First-principles data

| formula | space group | system | method | remark | result | measured |
|---|---|---|---|---|---|---|
| MoZrS2Te2 | P-6m2 | - | PET-MAD-S 1.6 (machine-learned potential) | doubtful: it includes the strain energy of another functional's geometry | energy of formation -0.7 eV/atom | - |
| V2Sr3O8 | C2 | (001) biaxial strain, ε = +1.6% | HSE06 hybrid DFT | - | theoretical smallest direct gap 5.417 eV | unstrained V2Sr3O8 (R-3m): band gap = 3.45 eV (powder, 295 K, UV-visible diffuse reflectance) |
| Au5Fe2Si | Pbam | at the lattice parameters of Fe2Rh5Si | r2SCAN meta-GGA | - | bulk modulus 358 GPa | - |
| PbFeBe4 | F-43m | - | PET-OMat-S (machine-learned potential) | - | longitudinal speed of sound in a polycrystal 5.420 km/s; transverse speed of sound in a polycrystal 2.968 km/s; elastic Debye temperature 446.6 K | - |
| RhIrMoCo | Pmmm | - | DFT (PBEsol) | - | volume 13 Å³/atom | - |
| RbNa5As2 | Immm | +1% biaxial strain in the (010) plane, other dimensions held | PET-OMat-S (machine-learned potential) | - | energy relative to the unstrained cell 0.652 meV/atom; mean in-plane stress, positive in tension 0.314 GPa | - |
| Pb6STe5 | C2/m | - | r2SCAN meta-GGA | doubtful | mean electron mass 0.16 m_e | - |
| RbCN | R3m | at the lattice parameters of KCN | r2SCAN meta-GGA | - | hole mass (harmonic mean over directions) 2.142 m_e | - |
| GaCu2AgTe4 | Pmm2 | - | HSE06 hybrid DFT | - | density of states within about 0.4 eV of the Fermi level 0.482 states/eV per atom | - |
| rutile NbO2 | P42/mnm | - | PET-OMat-S (machine-learned potential) | - | shear modulus (Hill average) 94.19 GPa; Young's modulus (Hill average) 248.8 GPa; energy relative to the I41/a structure 23.34 meV/atom; Poisson's ratio (Hill average) 0.321; longitudinal speed of sound in a polycrystal 7.962 km/s; transverse speed of sound in a polycrystal 4.091 km/s | NbO2 (tetragonal, I41/a): shear modulus = 97.7 GPa (298 K, Hill average from single-crystal constants, ultrasonic pulse), Poisson's ratio = 0.318 (298 K, Hill average from single-crystal constants, ultrasonic pulse), longitudinal speed of sound = 7.832 km/s (296 K, Hill average from single-crystal constants, ultrasonic pulse), transverse speed of sound = 4.041 km/s (296 K, Hill average from single-crystal constants, ultrasonic pulse) |
| Ni4HfS4 | I-42m | - | r2SCAN+rVV10 | - | volume 16 Å³/atom | - |
| CuPt5P | P4/mmm | (001) biaxial strain, ε = -0.75% | PET-MAD-S 1.6 (machine-learned potential) | - | volume 15 Å³/atom | - |
| MoHfPtS6 | P3m1 | - | SCAN | - | density of states within about 0.2 eV of the Fermi level 0.167 states/eV per atom | - |
| FeB2 | Pmmn | - | SG4 | - | theoretical band gap 0.0 eV | - |
| LaYbH2O4 | Pm | -2.4% biaxial strain in the (100) plane | HSE06 hybrid DFT | - | longest distance from Yb to its first shell of neighbours 2.405 Å; strain normal to the (100) plane 2.183 % | - |
| MoHf4CN4 | I4mm | - | DFT (PBEsol) | - | volume 11 Å³/atom | - |